With BEEF-vdW, we obtain for CsCO3 in R-3c (remark: doubtful: it includes the strain energy of another functional's geometry) a ΔEf of -1.46 eV per atom.

With DFT (r2SCAN), we obtain for AgSn2As3 in Cc (remark: doubtful: it includes the strain energy of another functional's geometry) a ΔEf of -0.05 eV per atom.

Calculations on In4Au8BiSb3 in Fmm2 with PET-OMat-S (machine-learned potential) yield a ΔEf of -0.15 eV per atom.

With MS1, we obtain for Cs4TeHI in I4mm (remark: doubtful: it includes the strain energy of another functional's geometry) a ΔEf of -1.03 eV per atom.

With DFT-LDA, we obtain for In2GaPSb2 in I-4m2 (remark: doubtful: it includes the strain energy of another functional's geometry) a ΔEf of -0.10 eV per atom.

With DFT-LDA, we obtain for Ca4YIn5 in P4/mmm (remark: doubtful: it includes the strain energy of another functional's geometry) a ΔEf of -0.56 eV per atom.

Calculations on MgLu2TiO6 in R-3 with r2SCAN+rVV10 yield a ΔEf of -3.54 eV per atom.

Calculations on Mg3Gd in Fm-3m with MACE-MPA-0 (machine-learned potential) (remark: not the ground state) yield a ΔEf of -0.07 eV per atom.

With DFT-LDA, we obtain for Ti4Al3 in P63/m (remark: doubtful: it includes the strain energy of another functional's geometry) a ΔEf of -0.33 eV per atom.

Calculations on a 2D slab of WV3Se8 in Cm (1 layer) with rVV10 yield a ΔEf of -0.49 eV per atom.

Calculations on Hf2NiC in Cmcm with DFT (r2SCAN) yield a ΔEf of -0.78 eV per atom.

Calculations on Mg5Sc3 in I4/mmm with DFT (PBEsol) yield a ΔEf of -0.03 eV per atom.

With r2SCAN+rVV10, we obtain for TiAl2 in P63/mmc a ΔEf of -0.40 eV per atom.

With DFT-LDA, we obtain for Ca3Mg2Ga4 in C2/m (remark: doubtful: it includes the strain energy of another functional's geometry) a ΔEf of -0.43 eV per atom.

With rev-vdW-DF2, we obtain for La2Pd2ZnSn in Pmc21 (remark: doubtful: it includes the strain energy of another functional's geometry) a ΔEf of -0.76 eV per atom.

Calculations on Cu6SbAsSe8 in Amm2 with DFT (r2SCAN) yield a ΔEf of -0.16 eV per atom.

Calculations on BaPb2SrO4 in Cmmm with hybrid DFT (HSE06) yield a ΔEf of -1.75 eV per atom.

Calculations on NiPS in P21/c with SOGGA (remark: doubtful: it includes the strain energy of another functional's geometry) yield a ΔEf of -0.45 eV per atom.

Calculations on Bi2Te2Se in Cm with rVV10 yield a ΔEf of -0.25 eV per atom. Measurements on Bi2Te2Se (R-3m) find a formation enthalpy of -101.6 kJ/mol (powder, 298 K, EMF of concentration cells).

With DFT (PBEsol), we obtain for Hf2Ni2GaBi in I-42d a ΔEf of -0.53 eV per atom.

Calculations on CaOF in C2/m with hybrid DFT (HSE06) yield a ΔEf of -3.03 eV per atom.

Calculations on CaCuIn in P-62m with PET-OMat-S (machine-learned potential) yield a ΔEf of -0.30 eV per atom.

With hybrid DFT (HSE06), we obtain for Pd6AuZn2 in Fmmm (remark: doubtful: it includes the strain energy of another functional's geometry) a ΔEf of -0.41 eV per atom.

With vdW-DF3-opt1, we obtain for V3Ru2 in P4/mmm (remark: doubtful: it includes the strain energy of another functional's geometry) a ΔEf of -0.26 eV per atom.